Simulation summary

CoFeB [Ima2] by PW91 → net magnetic moment μ 1.0 μ_B/atom
B2 NiAl [Pm-3m] by EAM (force field) → Voigt–Reuss–Hill shear modulus 24.29 GPa, polycrystalline Young's modulus (Hill) 67.38 GPa, elastic stiffness coefficient c11 104.1 GPa, elastic stiffness coefficient c12 97.24 GPa, elastic stiffness coefficient c44 65.39 GPa; vs experiment: shear modulus 70 GPa (single crystal, aggregate average of measured single-crystal constants), Young's modulus 190 GPa, C11 211.5 GPa (B2), C12 135.4 GPa (single crystal), C44 112.1 GPa (single crystal)
MoW2O9 [No. 65], +1% isotropic strain within the (010) plane by PET-OMat-S (machine-learned potential) → volume 16 Å³/atom
ZnHgTe2 [No. 115] by SCAN → formation energy per atom -0.3 eV atom⁻¹
Al3InO6 [No. 148], ordered, space group R3, 12% unlike pairs by mBJ → theoretical Eg 5.4 eV
Sn4Au2NiCo [No. 10], +3% biaxial strain parallel to (100), zero out-of-plane strain by r²SCAN → ⟨dNN⟩ 2.655 angstrom, shortest Au nearest-neighbour distance 2.648 angstrom, d_max from Au to its first coordination shell 2.928 angstrom
Co9MoTa2 [No. 166], ε = +1.6% along [0001], all other strain components zero by PBEsol → average DOS within approximately ±0.4 eV of the Fermi level 1.016 states/eV per atom, stress along the uniaxial loading direction (positive for tension) 8.020 GPa
Ga2CuSiN4 [No. 187] by MACE-MPA-0 (machine-learned potential) → Voigt–Reuss–Hill shear modulus 57.65 GPa, polycrystalline Young's modulus (Hill) 155.3 GPa, elastic stiffness coefficient c11 310.6 GPa, elastic stiffness coefficient c12 204.2 GPa, elastic stiffness coefficient c13 84.90 GPa, elastic stiffness coefficient c33 220.8 GPa
B1 AlN by PBEsol → density ρ 4.102 g cm⁻³, ⟨dNN⟩ 2.024 angstrom, cell parameter a 4.049 angstrom, min. NN distance for Al 2.024 angstrom; vs experiment: a = 4.05 Å (rock-salt); AlN (hexagonal, P63mc): density 3.26 g/cm³ (theoretical)
ZnTe [No. 216] by PBE → cell parameter a 6.179 angstrom, density ρ 5.433 g cm⁻³, ⟨dNN⟩ 2.676 angstrom; vs experiment: a = 6.104 Å (300 K), density 5.641 g/cm³ (sphalerite type, 298 K, X-ray diffraction)
hcp Y [P63/mmc] by RPBE → average DOS within approximately ±0.2 eV of the Fermi level 1.978 states/eV per atom, mean Fermi velocity ⟨vF⟩ 2.587 10⁵ m/s, free-carrier plasma energy averaged over all directions 3.941 eV, Drude ħω_p (ab-plane component) 3.285 eV, c-axis unscreened plasma energy 5.000 eV, product of resistivity and electron mean free path, averaged over directions 10.38 10⁻¹⁶ Ω m²
open-framework Si (Si24) by r²SCAN → theoretical min. direct gap 0.780 eV; vs experiment: smallest direct gap 1.39 eV (powder, optical absorption edge)